When unstrained TaCo2Al (L2_1, Fm-3m) is measured, the saturation moment per atom is 0.375 μB.
Task: estimate the HSE06 result for TaCo₂Al in No. 225 (uniaxial strain ∥ [110]: -1.5%).
Answer: net moment 0.50 μB/atom

Experimentally, SrFeO3 (Pm-3m) has a saturation moment per atom of 0.7 μB (in a saturating field, 4 K, pulsed-field magnetization along [111]).
Q: What does rVV10 give for cubic perovskite SrFeO3 in Pm-3m?
A: The net moment is 0.69 μB/atom.

Q: What does MS1 give for Ni2In-type Fe₂Ge?
A: The net moment is 1.45 μB/atom.

Task: estimate the PBEsol result for Gd4O4SeS in C2/m.
Answer: net moment 2.80 μB/atom